Formula  Space group  System  Theory  Remark  Result  expt.
orthorhombic InVO4  -  palladium substituting for vanadium (Pd_V), on 1 of 6 sublattice sites  PBEsol  doubtful  calculated widest gap near the Fermi level 1.017 eV  -
InGaAlP3  Cc, no. 9  neutral aluminum-site vacancy (V_Al), supercell of 36 atoms  TPSSh  -  calculated widest gap near the Fermi level 0.452 eV; calculated gap between filled and empty levels 0.000 eV; net spin moment of the cell 1 μB; largest spin moment on one atom 0.208 μB  -
Ga3AlAs4  P3m1  Bi substituting for As (site 1 of 4), 1 in 16  HSE06@PBE  -  calculated widest gap near the Fermi level 1.019 eV; calculated gap between filled and empty levels 1.019 eV  Ga0.75Al0.25As (alloy, F-43m): band gap 1.81 eV (film, 300 K, direct, reflectivity)
Ca4IrO6  R-3c, no. 167  -  r2SCAN+rVV10  -  calculated widest gap near the Fermi level 2.799 eV; calculated gap between filled and empty levels 0.000 eV  -
Ca2Ga2O5  Ima2  P substituting for Ga (6-fold site), 1 in 8  r2SCAN+SOC  -  calculated widest gap near the Fermi level 2.017 eV; calculated gap between filled and empty levels 2.017 eV  -
α-MoO3  -  palladium substituting for molybdenum (Pd_Mo), 12.5% Pd doping  DD-PBE0  -  calculated widest gap near the Fermi level 2.013 eV; calculated gap between filled and empty levels 2.013 eV; net spin moment of the cell 2 μB; largest spin moment on one atom 0.795 μB  undoped MoO3 (Pnma): optical gap 3.05 eV
SrHOCl  P63mc, no. 186  tellurium substituting for chlorine (Te_Cl), on 1 of 8 sublattice sites  DD-RSH-CAM  -  calculated widest gap near the Fermi level 4.290 eV; calculated gap between filled and empty levels 0.000 eV; net spin moment of the cell 1 μB; largest spin moment on one atom 0.642 μB  -
Cd4Zn2Se5Te  P3m1, no. 156  -  HSE06  -  calculated widest gap near the Fermi level 0.776 eV; calculated gap between filled and empty levels 0.776 eV  -
MgCd3Te4  Pmm2, no. 25  -  mTASK  -  calculated widest gap near the Fermi level 2.586 eV; calculated gap between filled and empty levels 2.586 eV  -
Sc7NiCl12  R-3, no. 148  calcium substituting for scandium (Ca_Sc) (next to 6 Cl), on 1 of 14 sublattice sites  HSE06  doubtful  calculated widest gap near the Fermi level 1.145 eV  -
Ga4Al2N5P  Cm  S substituting for P, 1 in 6  HSE06  -  calculated widest gap near the Fermi level 0.730 eV; calculated gap between filled and empty levels 0.000 eV  -
InGaN2  Cm, no. 8  -  HSE06  -  calculated widest gap near the Fermi level 1.604 eV; calculated gap between filled and empty levels 1.604 eV  In0.5Ga0.5N (alloy, wurtzite, P63mc): band gap 1.75 eV (film, 295 K, optical absorption)